Crystal & Space group & System & Method & Work function [eV] & experiment \\
\hline
hcp Pd & P63/mmc & (10-10) surface, 14.1 Å film & PBEsol & 5.34 & Pd (Fm-3m): work function 5.12 eV (given as chemical potential of solid metal) \\
Hf2NbN3 & Immm & (001) surface, 19.0 Å film & PBE & 3.06 & - \\
hcp copper & - & (0001) slab, 10.3 Å thin film & PBE+D3 & 4.43 & Cu (Fm-3m): work function 4.5 eV (approximate value) \\
indium monoselenide & No. 58 & (010) slab, 11.1 Å thin film & PBE+D3(BJ) & 4.13 & InSe (R3m): work function 4.5 eV ((001) face, XPS secondary-electron cutoff) \\